[r2SCAN+rVV10] CaRuPb2O6 in No. 146, R3 configuration, 43% heteroatomic pairs: density of states within about 0.4 eV of the Fermi level = 0.175 states/eV per atom, spin polarisation near the Fermi level = 56.96 %, largest spin moment on one atom = 1.459 μB
[DFT (LDA)] NiFe in No. 221: net moment = 1.65 μB/atom; vs expt.: NiFe (alloy, Fm-3m): saturation moment per atom = 1.64 μB (magnetic induction)
[PBEsol+DMFT] Ca2FePtO6 in No. 148: theoretical band gap = 0.00 eV
[rev-vdW-DF2] ZnIn2Se4 in No. 160, +1% biaxial strain parallel to (0001): volume = 27.1 Å³/atom; vs expt.: unstrained ZnIn2Se4 (I-4): volume = 26.60 Å³/atom (diffraction)
[LDA+U] high-pressure UO3, shear strain of +1.8% between the [100] and [010] directions: theoretical band gap = 2.90 eV; vs expt.: unstrained UO3 (phase not stated): band gap = 2.3 eV
[HSEsol] Ni2Fe2Co2Pd in No. 8, R3m configuration, 0% heteroatomic pairs (remark: doubtful: the cells may be in different spin or electronic states, so their differences needn't come from the stated change): net moment = 1.70 μB/atom
[rSCAN] ZrRuSb in No. 157 (remark: doubtful: it includes the strain energy of another functional's geometry): energy of formation = -0.64 eV/atom
[GFN1-xTB (tight binding)] CrRu8 in No. 139: elastic constant C44 = 204.9 GPa, Poisson's ratio (Hill average) = 0.216, longitudinal speed of sound in a polycrystal = 6.056 km/s, transverse speed of sound in a polycrystal = 3.647 km/s, elastic Debye temperature = 501.4 K